Crystal & Symmetry & Case & Theory & Remark & Highest phonon wavenumber at q = 0 (without LO–TO splitting) [cm-1] & measured \\
\hline
Sb$_4$Bi$_3$I$_3$ & C2/m & - & PET-OMat-S (machine-learned potential) & without LO-TO splitting & 144 & - \\
L10 NiFe & P4/mmm & +3.6% shear strain between [110] and [001] & EAM (force field) & without LO-TO splitting & 540 & - \\
2H-SnS2 & P-3m1 & +0.5% biaxial strain in the (0001) plane & vdW-DF-cx & without LO-TO splitting & 326 & unstrained SnS2 (P-3m1): highest zone-centre phonon = 339 cm⁻¹ (single crystal, room-temperature far-infrared reflectivity) \\
ZnHgSeTe & Pmm2 & - & Stillinger-Weber (force field) & without LO-TO splitting & 302 & - \\
WRe & Cmmm & -2% biaxial strain in the (100) plane & GGA-PBE & doubtful: differences from other cells or methods may come from unequal k-meshes, smearings or other settings; without LO-TO splitting & 213 & - \\
alpha-SnO & P4/nmm & -2.25% biaxial strain in the (001) plane & DFT-LDA & without LO-TO splitting & 512 & - \\
Ni$_6$InBi & Pmm2 & - & PET-OMat-S (machine-learned potential) & without LO-TO splitting & 243 & - \\
Cd$_2$HgS$_3$ & Imm2 & -1.5% biaxial strain in the (001) plane & GGA-PBE & without LO-TO splitting & 286 & - \\
Ir$_2$NiSi$_6$ & P$\bar{3}$m1 & - & PET-OMat-S (machine-learned potential) & without LO-TO splitting & 357 & - \\
Sn3Si2GeO12 & P2 & - & GGA-PBE & without LO-TO splitting & 979 & - \\
Zn2SSe & P63mc & +1% biaxial strain in the (0001) plane & GGA-PBE & without LO-TO splitting & 314 & - \\
CuPt-ordered In$_{0.5}$Ga$_{0.5}$P & - & -2% biaxial strain in the (0001) plane & GGA-PBE & without LO-TO splitting & 345 & unstrained In0.5Ga0.5P (alloy, F-43m): highest zone-centre phonon = 372 cm⁻¹ (infrared transmission) \\
BaCaHf$_2$O$_6$ & I$\bar{4}$2m & - & MACE-MPA-0+D3(BJ) (machine-learned potential) & without LO-TO splitting & 788 & - \\
In$_3$NPAs & P3m1 & - & revPBE & without LO-TO splitting & 463 & - \\
NbRu2Al & P4/mmm & +4.5% shear strain between [110] and [001] & PET-OMAD-S (machine-learned potential) & without LO-TO splitting & 381 & - \\
ordered Ge$_{1.5}$Sn$_{1.5}$N$_4$ & Pm & - & PET-OMat-S (machine-learned potential) & without LO-TO splitting & 828 & - \\